DFT results

We ran rVV10 on orthorhombic I (space group #64) and found that its cell volume per atom is 41.5 Å3/atom. Experiment gives it a volume of 42.63 Å³/atom (diffraction).
We ran LAK on EuCdGeS$_{4}$ (space group #40) and found that its magnetic moment per atom is 1.00 μ_B/atom.